First-principles data

Hf2GeSiO8 (I-4), Ta substituting for Hf (site 2 of 2), 1 in 4
functional: PBE
remark: doubtful
maximum local spin moment: 0.712 μ_B

BiBr3 (P-31m)
functional: MACE-MPA-0+D3(BJ) (machine-learned potential)
V/N: 35.7 A^3/atom
experiment: BiBr3 (C2/m): volume = 36.37 Å³/atom (diffraction)

ScInSe3 (P3m1), ultrathin sheet, 2-layer
functional: PBE+D3(BJ)
remark: doubtful
work function: 3.79 eV

TiTaMoSi6 (P2)
functional: PBEsol
a-axis length: 4.686 angstrom
lattice parameter b: 6.494 angstrom
unit-cell edge length c: 4.697 angstrom
mass density: 6.602 g cm⁻³
average nearest-neighbor distance ⟨d_NN⟩: 2.530 angstrom
average distance from Ta to its 10 nearest neighbors: 2.664 angstrom

CuPt-ordered InAlP2 (R3m), (11-20) surface, 6.1 Å film
functional: LAK
calculated band-gap energy: 1.04 eV
experiment: In0.5Al0.5P (zincblende random alloy, F-43m): smallest direct gap = 2.6 eV (film, low-temperature optical absorption)

TlGaSSe (P3m1), ultrathin sheet, 1-layer slab
functional: PBEsol+D3
remark: doubtful: it includes the strain energy of another functional's geometry
E_form: -0.31 eV per atom

CoNiAl5 (Cm), (010) facet, 7.0 Å thick film
functional: PBEsol
work function: 4.30 eV

Hf2PSeSCl, ultrathin sheet
functional: r2SCAN+rVV10
remark: doubtful: it includes the strain energy of another functional's geometry
alloy formation energy referenced to the corresponding Hf2PS2Cl and Hf2PSe2Cl sheets: -0.925 meV per atom

RbAg4In6 (P-6m2)
functional: PBEsol
average DOS within approximately ±0.4 eV of the Fermi level: 0.323 states/eV per atom

ordered Ga0.5Al0.5 (R-3m)
functional: PBEsol
calculated band-gap energy: 0.00 eV

2H-MoTe2 (P6_3/mmc), ultrathin sheet, 2-layer
functional: vdW-DF-cx
EA: 4.01 eV
experiment: MoTe2 (P63/mmc): electron affinity = 4.14 eV (film, 5.6 nm, UPS valence edge combined with the Tauc gap)

ordered GaTe0.5Se0.5 (P3m1), ultrathin sheet, 2-layer
functional: PBE0@PBE
calculated band-gap energy: 2.20 eV
experiment: GaTe0.5Se0.5 (alloy, monoclinic, C2/m): band gap = 1.8 eV (nanostructure, photoluminescence)

CuI (P3m1), Te substituting for I (site 3 of 6), 5.56% Te
functional: LDA
remark: doubtful: the moment doesn't fit the electron count, so bands are partly filled on this k-mesh
total spin moment m_s of the cell: 0.555 μ_B
maximum local spin moment: 0.138 μ_B

KBiS2 (R-3m), neutral sulfur vacancy, pure-element reservoirs, 28-atom supercell
functional: PBEsol
energy of formation: 2.19 eV

NaCl, neutral chlorine vacancy, 32-atom host supercell, Na-rich regime
functional: PBEsol
energy of formation: 0.76 eV

KBr (R-3m), ε_biaxial = -2.4%, strain plane (111)
functional: PBE
a-axis length: 4.611 angstrom
unit-cell edge length c: 11.87 angstrom

Li3Bi (Immm)
functional: WC
calculated band-gap energy: 0.44 eV
experiment: Li3Bi (Fm-3m): band gap = 0.7 eV (thermal gap)

PdPt2Ni (Pmmm), (110) facet, 8.9 Å thick film
functional: EAM (force field)
γ_surf: 2.08 J/m²

NaBiH6 (R-3), bismuth-site tin, 1 in every 4 substituted
functional: r2SCAN+rVV10
average DOS within approximately ±0.4 eV of the Fermi level: 0.155 states/eV per atom

In6Se5S, sheet
functional: PW91
calculated band-gap energy: 1.78 eV

Ag2In2Se3S (C2)
functional: PBE
ΔE_mix vs. I-42d AgInSe2 and I-42d AgInS2: 2.119 meV per atom

fcc Ca (Fm-3m)
functional: PBEsol
V/N: 40.6 A^3/atom
experiment: volume = 43.63 Å³/atom (299 K, diffraction)

zinc-blende InSb (F-43m), (110) surface, 11.5 Å film
functional: HSE06
VBM depth below vacuum: 4.90 eV
experiment: ionisation energy = 4.77 eV (single crystal, (110) face, 300 K, p-type, 5e14 cm-3, photoelectric emission)

L12 TaCo3 (Pm-3m), Zr substituting for Ta, 1 in 8
functional: r2SCAN
energy of substitution: 0.44 eV